* NbO (Pm-3m): BEEF-vdW volume 12.7 Å³/atom; vs observed: volume 12.44 Å³/atom (diffraction)